Simulation summary

Cl4 Na1 Sc1 in Pbcn, Br dopant on a Cl site (Br_Cl) (next to 1 Sc), 1/16 substitution | r2SCAN | calculated maximum gap around the Fermi energy 3.937 eV | calculated energy of the lowest unoccupied state relative to the highest occupied state 3.937 eV
NbSSe in P63mc, sheet, 1 layer | r2SCAN | DOS at the Fermi level 0.937 states/eV per atom
La1 O7 Sc1 Si2 in C2, neutral La self-interstitial (Laᵢ), 33 atoms per supercell, pure elements as reference | PBE | ΔEf 3.63 eV
Cl6 Cs1 Rb1 S1 in F-43m | PBEsol | lattice parameter along the a axis 10.01 Å
K1 S2 Y1 in R-3m, (11-20) slab, 6.1 Å thick film | HSE06 | calculated band-gap energy 2.82 eV [experimental value: K1 S2 Y1 (R-3m): band gap = 4.01 eV (doped, band edge in photoluminescence excitation)]
Co3Ni2Si10 in C2/m, neutral Si vacancy (site 1 of 5), 45-atom cell | r2SCAN | mean outward NN displacement Δr around the defect -0.121 Å | largest displacement of a host atom 0.125 Å
B27 TiSi, neutral missing Si atom (V_Si), simulation box of 32 atoms | PBE | mean outward NN displacement Δr around the defect -0.022 Å | largest displacement of a host atom 0.131 Å
S2 V1 in P-3m1, ultrathin sheet, 2 ML | PBE | mean density of states in a window of roughly ±0.2 eV centred on EF 0.692 states/eV per atom
Pb1 S1 Se1 Sn1, ultrathin sheet | WC | electron affinity (EA) 3.16 eV
hcp Al in P6₃/mmc, neutral N interstitial defect (Nᵢ), simulation box of 36 atoms | PBE+D3(BJ) | mean density of states in a window of roughly ±0.4 eV centred on EF 0.386 states/eV per atom
As1 Ga2 N1 in P3m1, (11-20) slab, 7.1 Å thick film | PET-OMAD-S (machine-learned potential) | specific surface energy 0.14 J m-2
Al2 Zn1 in P-3m1, (10-10) slab, 12.1 Å thick film | MACE-MPA-0 (machine-learned potential) | specific surface energy 0.78 J m-2